Simulation summary

| Formula | Space group | System | Functional | Remark | Result | observed |
|---|---|---|---|---|---|---|
| tin germanide (SnGe3) | P63mc | neutral Ge-site vacancy (V_Ge) (next to 3 Ge and 1 Sn), 32-atom cell | PBE | - | theoretical energy gap between occupied and unoccupied states 0.000 eV | - |
| GaNbC2 | P63mc | (10-10) surface, 8.9 Å film | PBE | - | ionisation energy 3.41 eV | - |
| gallium telluride (GaTe) | - | neutral Te-site vacancy (V_Te) in a sheet, 36-atom cell, Te-rich | PBE+D4 | doubtful: it includes the strain energy of another functional's geometry | E_f 2.68 eV | - |
| α-PbO | P4/nmm | - | HSE06@PBE | - | theoretical energy gap 2.02 eV | band gap 1.92 eV (α-PbO litharge, tetragonal) |
| beta-Ga2O3 | C2/m | - | PW91 | doubtful: it includes the strain energy of another functional's geometry | ΔEf -1.80 eV atom⁻¹ | formation enthalpy -259.9 kcal/mol (298 K) |
| tin oxide (SnO2) | P6422 | - | PBEsol | - | ΔEf -1.29 eV atom⁻¹ | SnO2 (tetragonal, P42/mnm): formation enthalpy -580.7 kJ/mol (298 K) |
| Ba2OS | P3m1 | (11-20)-oriented surface, 6.9 Å film | PBE | - | mean NN distance 2.605 angstrom; distance between the top and bottom atomic planes of the slab 5.125 angstrom; min. internuclear distance 2.417 angstrom | - |
| Lu-Pd-In compound Lu2Pd2In | P4/mbm | (100)-oriented surface, 7.5 Å film | SCAN | doubtful: it includes the strain energy of another functional's geometry | surface energy γ 1.45 J m⁻² | - |
| indium telluride (InTe) | P63/mmc | under -1.2% of biaxial strain in the (0001) plane | LDA | - | theoretical widest band gap in the vicinity of the Fermi level 0.234 eV; theoretical energy gap between occupied and unoccupied states 0.234 eV | InTe (P63/mmc): band gap 2.1 eV (film, 1 layer, scanning tunnelling spectroscopy) |
| Pd2TeS3 | P21 | (001)-oriented surface, 18.6 Å film | r2SCAN | doubtful: it includes the strain energy of another functional's geometry | surface energy γ -0.33 J m⁻² | - |
| LiNbO3-type LiTaO3 | - | - | LDA | doubtful: it includes the strain energy of another functional's geometry | ΔEf -3.05 eV atom⁻¹ | formation enthalpy -1419.2 kJ/mol (hexagonal, 298 K) |
| Ge3Si3C2 | P3m1 | neutral Ge-site vacancy (V_Ge) (next to 1 C), 32-atom cell | r2SCAN | - | mean density of states in a window of roughly ±0.4 eV centred on EF 0.136 states/eV per atom | - |
| lanthanum lutetium oxide (La3LuO6) | Cm | - | SevenNet-l3i5 (machine-learned potential) | - | ΔEf -3.45 eV atom⁻¹ | - |
| hafnium zirconium selenide (Hf2ZrSe6) | P-3m1 | I on the Se site (I_Se) (site 2 of 3), 1 in 24 | PBE+D3(BJ) | doubtful | net spin magnetisation per cell 0.290 μB; highest spin magnetic moment among all atomic sites 0.036 μB | - |
| SnSi4CGe4 | Imm2 | (100) surface, 3.8 Å film | r2SCAN+D3(BJ) | doubtful: it includes the strain energy of another functional's geometry | surface energy γ 1.02 J m⁻² | - |
| Ru-Ga compound Ru3Ga4 | C2/m | (001)-oriented surface, 9.6 Å film | PBE | - | mean density of states in a window of roughly ±0.2 eV centred on EF 0.883 states/eV per atom | - |
| chromium titanium zirconium nitride (CrTiZrN3) | Imm2 | (010)-oriented surface, 8.8 Å film | PBE | - | mean density of states in a window of roughly ±0.2 eV centred on EF 0.330 states/eV per atom; DOS spin polarization near EF -48.26 %; highest spin magnetic moment among all atomic sites 2.498 μB | - |
| Al2PAs | R3m | (11-20) surface, 6.0 Å film | PBE+D3 | doubtful: it includes the strain energy of another functional's geometry | surface energy γ 1.06 J m⁻² | - |
| Hf2ZrTiO8 | Pm | neutral O vacancy (next to 2 Hf and 1 Ti), 24-atom cell, from the pure elements | MACE-MPA-0 (machine-learned potential) | - | E_f 4.64 eV | - |
| tetragonal BaSnF4 | - | sheet, 2 layers | PBE+D3(BJ) | - | ionisation energy 5.56 eV | - |
| iron germanide (Fe3Ge) | Pm-3m | (111)-oriented surface, 10.5 Å film | PBEsol | - | net magnetic moment μ 1.67 Bohr magnetons per atom | - |
| Ge2Bi2SeSTe3 | Cm | - | HSE06@PBE | doubtful: the k-points may have missed a band edge, or a crossing of bands | theoretical energy gap 0.39 eV | - |
| beta-InCl | Cmcm | - | PBE | - | a 4.441 angstrom; b-axis length 12.60 angstrom; unit-cell edge length c 4.481 angstrom | - |
| Zn2NCl | R3m | sheet, 3 layers | revTPSS | - | theoretical energy gap 0.00 eV | bulk Zn2NCl (Pna21): band gap 3.21 eV |
| niobium tungsten selenide (NbWSe4) | C2/m | - | LDA | doubtful | mean density of states in a window of roughly ±0.4 eV centred on EF 0.463 states/eV per atom | - |
| C4Si | R-3m | neutral antisite C on the Si sublattice (C_Si), 70-atom cell, C-rich | r2SCAN | - | E_f 1.81 eV | - |
| Cs2FI | R-3m | - | HSE06@PBE | - | theoretical minimum direct band gap 4.499 eV | - |
| lutetium fluoride (LuF3) | P-3m1 | (11-20)-oriented surface, 3.9 Å film | PBE | - | surface energy γ 0.15 J m⁻² | - |
| Fe-Mn compound Fe2Mn | P-3m1 | - | PBEsol | not the ground state | ΔEf 0.03 eV atom⁻¹ | - |
| SnSiC2 | P63mc | neutral Si-site vacancy (V_Si), 32-atom cell, from the pure elements | PBE+rVV10L | doubtful: it includes the strain energy of another functional's geometry | E_f 5.53 eV | - |
| PdNiInSb | Pmn21 | (100) surface, 3.6 Å film | optB88-vdW | doubtful: it includes the strain energy of another functional's geometry | surface energy γ 1.02 J m⁻² | - |
| Hf2ZrSe3Te3 | P3m1 | neutral Hf-site vacancy (V_Hf) (site 2 of 2), 36-atom cell | PBE+D3(BJ) | - | average outward displacement of the defect's nearest neighbors 0.066 angstrom; max. displacement of host atoms 0.362 angstrom | - |